Calculated properties

With GGA-PBEsol, we obtain for InKP2S6 in Imm2 a G_VRH of 7.67 GPa, a Young's modulus E in the Hill approximation of 19.60 GPa, a maximum zone-centre vibrational frequency of the computational cell of 634.1 1/cm, an alloy formation enthalpy from the Immm parent compounds InPS3 and KPS3 of -0.234 meV per atom, a Poisson's ratio νH in the Hill approximation of 0.279 and a polycrystalline longitudinal elastic wave velocity vl of 2.976 km s⁻¹. With SCAN+rVV10, we obtain for Au7Cu in Fmmm a N(E) within ~0.2 eV of EF of 0.272 states/eV per atom. Calculations on VRb2I3F in Immm with HSEsol yield a mean atomic volume of 33 Å³ per atom. With HLE17, we obtain for FeRuZrSi in F-43m (remark: doubtful: the gap is so narrow that the bands may be inverted) a hole eff. mass (directional harmonic avg.) of 0.176 m₀. With DFT-LDA, we obtain for In2Al4P3As3 in P3m1 a hole eff. mass (directional harmonic avg.) of 0.279 m₀. Calculations on ordered Sr0.75Ca0.25O in Pm-3m (uniaxial strain ∥ [001]: +1%, transverse dimensions constant) with r²SCAN yield an energy relative to the unstrained structure of 0.702 meV per atom and a uniaxial stress σ (positive in tension) of 1.820 GPa. With GGA-PBEsol, we obtain for Mg2Cd3S4Te in R3m (on the lattice of Mg2Zn3S4Te) a softest optical mode frequency at q = 0 (negative if unstable) of -29.10 1/cm. Calculations on HgLiKSe2 in I-4m2 with GGA-PBEsol yield an effective mass of electrons of 0.10 m₀. Calculations on dicesium hexachloroplutonate in P-3m1 with HSE yield a computed bandgap of 3.0 eV. With GGA-PBEsol, we obtain for HfPtAgCu in I-4m2 a mean atomic volume of 16 Å³ per atom. Calculations on RbNaZnF6 in P312 (on the lattice of RbNaHgF6) with GGA-PBEsol (remark: doubtful: a missing or small moment may come from starting with too little spin, or none) yield a softest optical mode frequency at q = 0 (negative if unstable) of 47.01 1/cm. In experiments on TaNb (alloy, Im-3m), the Debye temperature is 239 K (calorimetric, T³ term of normal-state heat capacity). With GGA-PBEsol, we obtain for TaNb in Fd-3m a single-crystal elastic constant C44 of 50.82 GPa, a Poisson's ratio νH in the Hill approximation of 0.367, a polycrystalline longitudinal elastic wave velocity vl of 4.600 km s⁻¹, a shear sound speed (polycrystalline) of 2.106 km s⁻¹ and a ΘD (elastic) of 271.8 K.